According to DFT (r2SCAN), Y2MnPd9 (P4/mmm) has a volume of 16 Å3/atom. At the r2SCAN+U level, FeAlO3 (R-3) shows a volume of 9 Å3/atom. As measured, FeAlO3 (Pna21) has a volume of 9.82 Å³/atom (30 K, diffraction). At the DFT (r2SCAN) level, MgPt5Si (P4/mmm) shows a volume of 15 Å3/atom. According to r2SCAN+rVV10, La3YBi4 (Cmmm) has a volume of 35 Å3/atom. According to r2SCAN+U, F13Mo2Na5 (C2/m) has a volume of 13 Å3/atom. According to DFT (r2SCAN), LaNi5Sn (P63/mmc) has a volume of 15 Å3/atom. According to DFT (r2SCAN), AuHf2Mo (P4/mmm) has a volume of 19 Å3/atom. According to DFT (r2SCAN), Ba2HfO6Ru (Fm-3m) has a volume of 14 Å3/atom. At the r2SCAN+rVV10 level, As3In2K3 (Cmce) shows a volume of 31 Å3/atom. Experimentally, it has a volume of 31.15 Å³/atom (diffraction). According to r2SCAN+U, AgCuF6Li2 (P2_1/c) has a volume of 11 Å3/atom. According to DFT (r2SCAN), B2Mg2Rh5Zn (P4/mbm) has a volume of 13 Å3/atom. According to DFT (r2SCAN), CMn2Si2Y (P4/mmm) has a volume of 14 Å3/atom. According to DFT (r2SCAN), AcCaN3Sn (Pmmn) has a volume of 17 Å3/atom. At the DFT (r2SCAN) level, CuInMg (Pnma) shows a volume of 20 Å3/atom. At the DFT (r2SCAN) level, Zr6NiS2 (P-62m) shows a volume of 18 Å3/atom. According to r2SCAN+rVV10, Cl3CsRbTl (P2_1/m) has a volume of 36 Å3/atom.